Simulation summary

RuGe (ruthenium germanide) in #221 by DFT (PBE) -> volume per atom 14.0 A^3/atom
BiAlO3 in R3m, at 5 GPa by DFT (PBEsol) -> volume per atom 10.7 A^3/atom
cubic Hf3N4 in I-43d by MACE-MPA-0 (machine-learned potential) -> volume per atom 10.7 A^3/atom [experiment: volume 10.75 Å³/atom (diffraction)]
B2NP in #187 by PBE+rVV10L -> volume per atom 12.8 A^3/atom
BaCa2PbO (barium calcium lead oxide) in #123, +0.5% (100) biaxial strain by SevenNet-0 (machine-learned potential) -> volume per atom 27.8 A^3/atom
Cs2KInI6 (cesium potassium indium iodide) in #225, -1.2% (001) biaxial strain by r2SCAN meta-GGA -> volume per atom 47.9 A^3/atom
Ge2Si4W3 in #8 by DFT-LDA -> volume per atom 13.7 A^3/atom
CCl2P2Sr2 in #12, -1% (001) biaxial strain by DFT-LDA -> volume per atom 25.0 A^3/atom